How well do first-principles methods describe ThZr2F12 (C2/m)?

Volume: calculated: r²SCAN 13.74 Å³/atom; PBE0 13.74 Å³/atom | measured: 13.59 Å³/atom (293 K, diffraction)